Computed values

GeSi3O8 (space group #5) / MACE-MPA-0 (machine-learned potential) / mean atomic volume 15.7 Å3/atom
Sr2HfSnO6 (space group I4/m), -3% biaxial strain in the (001) plane / PET-OMat-S (machine-learned potential) / mean atomic volume 13.3 Å3/atom
Pb2BiNbO6 (space group P4/mmm) / WC / mean atomic volume 15.2 Å3/atom
K3GaSe3 (space group #14) / PBE / mean atomic volume 32.7 Å3/atom
Rb2PbSnF6 (space group #123) / SevenNet-0 (machine-learned potential) / mean atomic volume 22.3 Å3/atom
HfZrTi2S8 (space group Cmm2), +1% biaxial strain in the (001) plane / GFN1-xTB (tight binding) / mean atomic volume 20.6 Å3/atom
HfTi3Si2Ge2 (space group #6), -2% strain applied along the [100] axis / PBE / mean atomic volume 16.0 Å3/atom
HfTiNb2N4 (space group #25) / PBE / mean atomic volume 10.7 Å3/atom
BaSrZr2O6 (space group #225) / r2SCAN / mean atomic volume 14.6 Å3/atom
tetragonal La-4310 / SevenNet-l3i5 (machine-learned potential) / mean atomic volume 12.4 Å3/atom [expt.: La4Ni3O10 (Cmce): volume 12.16 Å³/atom (diffraction)]
GeSiO4 (space group Cmmm), +2% uniaxial strain along [100] / MACE-MPA-0 (machine-learned potential) / mean atomic volume 9.0 Å3/atom
aluminium / r2SCAN / mean atomic volume 15.9 Å3/atom [expt.: volume 16.41 Å³/atom (diffraction)]